DFT results

[PBEsol] Zr6TcAs2 (space group P-62m): volume = 19.3 Å³ per atom
[r2SCAN] Li2MgTl (space group F-43m): volume = 19.5 Å³ per atom; vs experiment: Li2MgTl (Fm-3m): volume = 19.68 Å³/atom (diffraction)
[r2SCAN] PdTl (space group Pm-3m): volume = 19.1 Å³ per atom
[r²SCAN+rVV10] HgIn2Se2 (space group P6_3/mmc): volume = 30.6 Å³ per atom
[HSE06] Li2AgP (space group P6_3/mmc): volume = 15.6 Å³ per atom
[r2SCAN] Li10Sc3TeBr17 (space group I-4c2): volume = 25.1 Å³ per atom
[r²SCAN+U] Li3NiMnO5 (space group C2): volume = 8.3 Å³ per atom
[r2SCAN] NaVO3 (space group R-3): volume = 11.3 Å³ per atom; vs experiment: NaVO3 (Cc): volume = 13.74 Å³/atom (diffraction)
[PBEsol] LuAgCdSe3 (space group Imm2): volume = 22.4 Å³ per atom
[r2SCAN] Hf2Ge2SbTe (space group P4mm): volume = 21.0 Å³ per atom
[HSE06] KCuS (space group P2_1/m): volume = 32.2 Å³ per atom
[r2SCAN] NaAg2 (space group Fd-3m): volume = 20.7 Å³ per atom; vs experiment: volume = 20.72 Å³/atom (diffraction)